Simulation summary

CsFeGe3O8 (C2) | PBE+U | volume: 18.0 Å³ per atom
monoclinic silicon carbide (Cm) | DFT-PBEsol | volume: 10.4 Å³ per atom; vs experiment: SiC (R3m): volume = 10.35 Å³/atom (diffraction)
orthorhombic In2Ga2SeTe3 (Fmm2) | SevenNet-l3i5 (machine-learned potential) | lowest optical phonon at the zone centre (negative if imaginary): -25.12 cm⁻¹
monoclinic TaWMo2Se8 (Cm), +0.75% uniaxial strain along [010] | GFN1-xTB (tight binding) | density of states within about 0.4 eV of the Fermi level: 0.306 states/eV per atom | energy relative to the unstrained cell: 0.513 meV/atom | uniaxial stress, positive in tension: 1.056 GPa
hexagonal LaRu3Si2 (P6/mmm) | SCAN | density of states within about 0.2 eV of the Fermi level: 0.869 states/eV per atom
MoPtS4, 2D sheet | DFT (LDA) | work function: 5.67 eV
orthorhombic hafnium oxide (Pca2_1), -0.5% uniaxial strain along [100] | MACE-MPA-0 (machine-learned potential) | volume: 11.2 Å³ per atom; vs experiment: unstrained HfO2 (P21/c): volume = 11.53 Å³/atom (diffraction)
trigonal MnCrAsCl (P3m1), at 4 GPa | DFT-PBEsol | volume: 16.0 Å³ per atom
tetragonal RuIr (P4/mmm), +2.25% biaxial strain in the (001) plane | PW91 | density of states within about 0.2 eV of the Fermi level: 1.015 states/eV per atom | mean Fermi velocity: 6.394 10⁵ m/s | energy relative to the unstrained cell: 24.73 meV/atom | mean in-plane stress, positive in tension: 12.16 GPa
rhombohedral gallium arsenide (R-3m), on the lattice of GaP | DFT-PBE | calculated smallest direct gap: 1.084 eV; vs experiment: unstrained GaAs (F-43m): band gap = 1.43 eV (bulk)
orthorhombic TaReB (Fmmm) | DFT (LDA) (remark: doubtful: it includes the strain energy of another functional's geometry) | formation energy: -0.39 eV per atom
tetragonal Ba2TiSnO6 (P4/mmm), +2% biaxial strain in the (001) plane | DFT (r2SCAN) | volume: 13.8 Å³ per atom